Simulation summary

We ran PBEsol on 211 MAX phase AlNb2C and found that its volume is 14.3 Å³/atom.

Measurements on BPO4 (I-4) find a bulk modulus of 56 GPa (powder, high-pressure X-ray diffraction). When cristobalite-type boron phosphate is calculated with PBEsol, the bulk modulus is 56 GPa.

Experimentally, MgO (Fm-3m) at ambient pressure has a band gap of 7.8 eV. We ran GW (G0W0@PBE) on rock salt magnesium oxide (external pressure of 12 GPa) and found that its calculated smallest direct gap is 8.046 eV.

When boron subarsenide (B6As) is calculated with PBEsol (remark: without LO-TO splitting), the highest zone-center phonon frequency is 1016 cm-1.

In the lab, PbF2 (Fm-3m) at ambient pressure shows a highest zone-centre phonon of 257 cm⁻¹ (300 K, Raman scattering). When PbF2 (Fm-3m) (at 15 GPa) is calculated with PET-OMAD-S (machine-learned potential) (remark: without LO-TO splitting), the highest zone-center phonon frequency is 316 cm-1.

Experiment gives CaFCl (P4/nmm) at ambient pressure a volume of 17.23 Å³/atom (diffraction). When rorisite (CaFCl) (external pressure of 4 GPa) is calculated with PBEsol, the volume is 15.7 Å³/atom.

We ran PBEsol on Mo2NbCN2 (P3m1) (on the lattice of Ta2NbCN2) and found that its mean distance to the nearest neighbour is 2.203 Å and its mean distance from the Mo site to its 6 nearest neighbours is 2.199 Å.

We ran PET-OMAD-S (machine-learned potential) on Mn2B (I4/mcm) and found that its bulk modulus is 305 GPa.

When CsH (Fm-3m) is measured, the volume is 32.40 Å³/atom (diffraction). We ran PET-OMAD-S (machine-learned potential) on rock salt cesium hydride (Fm-3m) and found that its volume is 30.6 Å³/atom.

When Li5NaSb2 (P3m1) is calculated with PBEsol, the longitudinal speed of sound in a polycrystal is 4.297 km/s, the transverse speed of sound in a polycrystal is 2.638 km/s and the elastic Debye temperature is 314.8 K.

As measured, unstrained BAs (F-43m) has a volume of 13.63 Å³/atom (diffraction). We ran PET-OMat-S (machine-learned potential) on zinc blende boron arsenide (-0.8% equibiaxial strain in (111)) and found that its volume is 13.8 Å³/atom.

In experiments on LiF (Fm-3m), the Poisson's ratio is 0.225, the longitudinal speed of sound is 7.32 km/s, the transverse speed of sound is 4.285 km/s (rock salt, 297 K, adiabatic, Hill average from single-crystal constants, resonance) and the Debye temperature is 737 K (calorimetric, limit T to 0 K). When rock salt lithium fluoride is calculated with PET-OMAD-S (machine-learned potential), the Poisson's ratio (Hill average) is 0.231, the longitudinal speed of sound in a polycrystal is 7.730 km/s, the transverse speed of sound in a polycrystal is 4.575 km/s and the elastic Debye temperature is 753.9 K.